First-principles data

orthorhombic FeMg₃Si₂O₈ (Pmc2₁, #26) by PBEsol -> maximum site-projected spin moment 3.572 μB
monoclinic ZrHfSi₂O₈ (Cm, #8), Nb(Si) (site 1 of 2), substitution level 1/6 by PBEsol (remark: doubtful) -> maximum site-projected spin moment 0.327 μB
rutile CrO₂ (P4₂/mnm, #136) by HSE06 -> maximum site-projected spin moment 2.321 μB
CdI2-type MnI₂, nanosheet, 1L nanosheet by rev-vdW-DF2 (remark: not the ground state) -> maximum site-projected spin moment 4.341 μB
orthorhombic TiV₂HfO₈ (Pmmm, #47) by HSE06 -> maximum site-projected spin moment 0.827 μB
tetragonal MnCuKS₂ (I4̄m2, #119), (100) facet, 5.8 Å thin film by PBEsol -> maximum site-projected spin moment 3.725 μB
rhombohedral GeCrTe₃ (R3̄, #148), nanosheet, 2 monolayers by r2SCAN+rVV10 -> maximum site-projected spin moment 3.270 μB
MgMn2O4 (Fddd) by PBE -> maximum site-projected spin moment 3.789 μB
trigonal AlGa₂ScN₄ (P3m1, #156), neutral V(Ga) (site 1 of 2), supercell size: 32 atoms by HSE06 -> maximum site-projected spin moment 0.570 μB
CrFeO3 (R-3), neutral Cr vacancy, 40-atom cell by PBEsol -> maximum site-projected spin moment 3.457 μB
tolbachite (CuCl₂), nanosheet, 3 monolayers by r2SCAN+D3(BJ) -> maximum site-projected spin moment 0.564 μB
GeSnO4 (Cmmm), V substituting for Ge, 1 in 4 by r2SCAN (remark: doubtful) -> maximum site-projected spin moment 0.802 μB
tetragonal VMgPBr (P4/mmm, #123) by PBE -> maximum site-projected spin moment 2.562 μB
tetragonal MnLiPO₄ (I4̄, #82) by PBEsol -> maximum site-projected spin moment 3.954 μB; vs lab value: MnLiPO4 (olivine, Pnma): ordered moment 4.29 μB (for Mn)
tetragonal LaSi₂NbO₈ (I4̄m2, #119), In(Si) (site 2 of 2), substitution level 1/8 by PBEsol (remark: doubtful) -> maximum site-projected spin moment 0.019 μB
trigonal PtSn₂S₅Se (P3m1, #156), Fe(Pt), substitution level 1/4 by rev-vdW-DF2 -> maximum site-projected spin moment 1.680 μB